Computed values

With DFT-HSE06, we obtain for monoclinic La5O2NS4 in #12 a calculated min. direct gap of 2.76 eV and a calculated fundamental gap including spin–orbit effects of 2.26 eV.

Calculations on triclinic C11H9CeN2O7 in #2 with DFT-HSE06 yield a calculated min. direct gap of 3.25 eV.

Calculations on rhombohedral Pu7O12 in #148 with DFT-HSE06 yield a calculated min. direct gap of 0.52 eV.

Measurements on In2Te3 (F-43m) find a smallest direct gap of 1.14 eV (298 K) and a band gap of 1.0 eV (298 K). Calculations on monoclinic In2Te3 in #8 with DFT-HSE06 yield a calculated min. direct gap of 1.09 eV, a calculated fundamental gap including spin–orbit effects of 0.55 eV and a calculated lowest direct bandgap including spin-orbit interaction of 1.02 eV.

With DFT-r2SCAN, we obtain for triclinic K4P4O12·2H2O in #2 a calculated min. direct gap of 5.95 eV.

With DFT-HSE06, we obtain for monoclinic AgAuH2F8 in #12 a calculated min. direct gap of 1.98 eV, a calculated fundamental gap including spin–orbit effects of 1.88 eV and a calculated lowest direct bandgap including spin-orbit interaction of 1.91 eV.

Calculations on rhombohedral CaLaPTe in #160 with DFT-HSE06 yield a calculated min. direct gap of 2.05 eV, a calculated fundamental gap including spin–orbit effects of 1.15 eV and a calculated lowest direct bandgap including spin-orbit interaction of 1.99 eV.

With DFT-HSE06, we obtain for RbReH2Cl8 in P-1 a calculated min. direct gap of 0.96 eV.

With DFT-HSE06, we obtain for monoclinic LiLaEuSe3 in #12 a calculated min. direct gap of 1.07 eV.

With DFT-HSE06, we obtain for Cs2LiRh3F12 in R-3m a calculated min. direct gap of 3.46 eV, a calculated fundamental gap including spin–orbit effects of 3.31 eV and a calculated lowest direct bandgap including spin-orbit interaction of 3.31 eV.

Calculations on triclinic Ba5Zr2N6 in #2 with DFT-HSE06 yield a calculated min. direct gap of 2.45 eV and a calculated fundamental gap including spin–orbit effects of 2.38 eV.

Calculations on monoclinic DySbI6 in #5 with DFT-HSE06 (remark: 4f levels left out) yield a calculated min. direct gap of 3.12 eV, a calculated fundamental gap including spin–orbit effects of 2.80 eV and a calculated lowest direct bandgap including spin-orbit interaction of 2.84 eV.

With DFT-HSE06, we obtain for C36H29N3O8 in P1 a calculated min. direct gap of 2.26 eV and a calculated fundamental gap including spin–orbit effects of 2.24 eV.

With DFT-r2SCAN, we obtain for orthorhombic SrHoCuS3 in #63 (remark: 4f levels left out) a calculated min. direct gap of 1.72 eV.

With DFT-HSE06, we obtain for trigonal CsKUF6 in #149 a calculated min. direct gap of 3.59 eV.

When Ga0.5In0.5As (alloy, F-43m) is measured, the band gap is 0.72 eV (polycrystal, 300 K, direct, n = 5e16 to 2.5e18 cm-3, photoconductivity) and the band gap is 0.81 eV. Calculations on tetragonal InGaAs2 in #122 with DFT-HSE06 yield a calculated min. direct gap of 0.86 eV and a calculated fundamental gap including spin–orbit effects of 0.76 eV.

Calculations on orthorhombic RbNa2PdO2 in #58 with DFT-HSE06 yield a calculated min. direct gap of 1.88 eV.

Calculations on Tl2Ni3PdSe6 in P-3m1 with DFT-HSE06 yield a calculated min. direct gap of 0.75 eV, a calculated fundamental gap including spin–orbit effects of 0.59 eV and a calculated lowest direct bandgap including spin-orbit interaction of 0.69 eV.

With DFT-HSE06, we obtain for Na2CrZr2Se6 in C2/m a calculated min. direct gap of 0.87 eV.

When Bi2MoO6 (Aurivillius layered, Pca21) is measured, the band gap is 2.72 eV (powder, 300 K, UV-Vis diffuse reflectance). Calculations on orthorhombic Bi2MoO6 in #61 with DFT-HSE06 yield a calculated min. direct gap of 1.18 eV, a calculated fundamental gap including spin–orbit effects of 1.04 eV and a calculated lowest direct bandgap including spin-orbit interaction of 1.22 eV.

Measurements on Zn3In2S6 (P3m1) find a band gap of 2.8 eV (optical absorption) and an optical gap of 2.74 eV (extrapolated as for an indirect gap, at room temperature, by diffuse reflectance, on a powder). Calculations on trigonal Zn3In2S6 in #156 with DFT-HSE06 yield a calculated min. direct gap of 0.77 eV and a calculated fundamental gap including spin–orbit effects of 0.75 eV.

With DFT-HSE06, we obtain for tetragonal NpOAt in #129 a calculated min. direct gap of 2.81 eV.

Calculations on monoclinic SrTiSiO5 in #15 with DFT-HSE06 yield a calculated min. direct gap of 4.61 eV and a calculated fundamental gap including spin–orbit effects of 4.52 eV.

With DFT-HSE06, we obtain for hexagonal Ba3MgRh2O9 in #194 a calculated min. direct gap of 1.23 eV.

With DFT-r2SCAN, we obtain for Sr3RhO6 in C2/m a calculated min. direct gap of 0.71 eV.

Calculations on UPCl10 in P-1 with r2SCAN+rVV10 yield a calculated min. direct gap of 1.62 eV and a calculated fundamental gap including spin–orbit effects of 1.35 eV.

Calculations on cubic Ba3SrO4 in #221 with DFT-HSE06 yield a calculated min. direct gap of 3.46 eV, a calculated fundamental gap including spin–orbit effects of 3.36 eV and a calculated lowest direct bandgap including spin-orbit interaction of 3.36 eV.

Calculations on tetragonal BaCa3Se4 in #123 with DFT-HSE06 yield a calculated min. direct gap of 2.80 eV, a calculated fundamental gap including spin–orbit effects of 2.63 eV and a calculated lowest direct bandgap including spin-orbit interaction of 2.63 eV.

Calculations on monoclinic K2Ga2As2O in #12 with DFT-HSE06 yield a calculated min. direct gap of 1.83 eV and a calculated fundamental gap including spin–orbit effects of 1.64 eV.

Calculations on trigonal RbGaZrCl6 in #163 with r2SCAN+rVV10 yield a calculated min. direct gap of 3.00 eV.

Calculations on monoclinic LiAgIrF6 in #15 with DFT-HSE06 yield a calculated min. direct gap of 1.64 eV.

Calculations on C10H10N8O6S in C2/c with r2SCAN+rVV10 yield a calculated min. direct gap of 3.41 eV.